First-principles data

Task: estimate the a fit to the RPA's screening (on r2SCAN's bands) result for PtGaSe (P21/c).
Answer: inverse screening radius 1.33 Å⁻¹

Q: What does DFT (r2SCAN) give for CaPt4P6 (R-3, no. 148)?
A: The B0 is 159 GPa.

Q: What does DFT (r2SCAN) give for the (211) surface of Li4Pt7As6 (Im-3m)?
A: The surface energy γ is 0.8 J/m2.

Q: What does revTPSS give for La7Mg5Hf3TaO24 (P1, no. 1)?
A: The crystal density is 7.03 g/cm³.

Task: estimate the hybrid DFT (HSE06) result for B8 magnesium telluride.
Answer: computed smallest direct gap 2.82 eV
In the lab, MgTe (F-43m) shows a band gap of 3.5 eV (quoted in the Experimental column of Table 1).

Task: estimate the DFT (r2SCAN) result for LaSb3S6 (P21/c, no. 14).
Answer: magnetic moment per atom 0.0 μB/atom

Q: What does r2SCAN+rVV10 give for ScZrBi2 (Pmma, no. 51)?
A: The cell volume per atom is 27 Å³ per atom.

Q: What does DFT (r2SCAN) give for ThMgPN (P4/nmm, no. 129)?
A: The cell volume per atom is 19 Å³ per atom.